First-principles data

crystal; symmetry; observed; functional; longitudinal acoustic velocity (polycrystalline average) [km s⁻¹]; speed of sound (shear waves, polycrystal) [km s⁻¹]; θD from elastic constants [K]
cubic ordered Mg0.75Zn0.25O; Pm-3m, cubic; -; CHGNet 0.3.0 (machine-learned potential); 7.285; 4.064; 630.0
cubic CsHgCl3; -; -; PBE+D3; 3.256; 1.648; 175.3
α-CsPbI3; Pm-3m; -; PET-OMAD-S+D3(BJ) (machine-learned potential); 2.300; 1.216; 112.6
rhombohedral Ca3ZnO4; R-3m, rhombohedral; -; DFT-PBE; 6.497; 3.123; 443.9
β-Co; -; "Debye temperature 410 K (cubic); Co (P63/mmc): transverse speed of sound 3 km/s; Co (hcp, P63/mmc): longitudinal speed of sound 5798 m/s (polycrystal)"; MACE-MPA-0 (machine-learned potential); 6.215; 3.428; 512.9
In3Al3P3Sb2As; P1; -; PET-MAD-S 1.6 (machine-learned potential); 4.771; 2.661; 297.9
NbMnCoAl; F-43m; -; SevenNet-0 (machine-learned potential); 6.044; 2.815; 397.4
PtSn; Pm-3m; -; SevenNet-l3i5 (machine-learned potential); 2.959; 0.304; 38.63
zinc-blende AlP; -; Debye temperature 687 K (300 K); DFT-PBEsol; 7.932; 4.412; 534.7
cubic Pb2ZnReO6; Fm-3m, cubic; -; SevenNet-l3i5 (machine-learned potential); 4.297; 1.932; 274.9
Mo; Im-3m; longitudinal speed of sound 6250 m/s (bcc), transverse speed of sound 3.35 km/s (polycrystal, 295 K), Debye temperature 460 K (bcc); PET-MAD-S 1.6 (machine-learned potential); 5.547; 3.182; 419.3
cubic AlLa; Pm-3m, cubic; -; PET-OMat-S (machine-learned potential); 4.228; 2.446; 267.9
cubic GeTe; Fm-3m; "GeTe (R3m): longitudinal speed of sound 3.3 km/s (polycrystal, resonant ultrasound spectroscopy), transverse speed of sound 1.8 km/s (polycrystal, resonant ultrasound spectroscopy); GeTe (rhombohedral, R3m): Debye temperature 215.3 K (ceramic, 300 K, from elastic constants, derived from ultrasonic sound velocities)"; DFT-r2SCAN; 4.267; 2.707; 297.8
orthorhombic SnSi2N4; Imma, orthorhombic; -; GFN1-xTB (tight binding); 8.682; 5.303; 818.8
rock-salt LaP; Fm-3m, cubic; -; DFT-PBEsol; 5.152; 2.972; 328.6
cubic SnBi; Fm-3m, cubic; -; PET-OMat-S (machine-learned potential); 2.844; 1.322; 139.5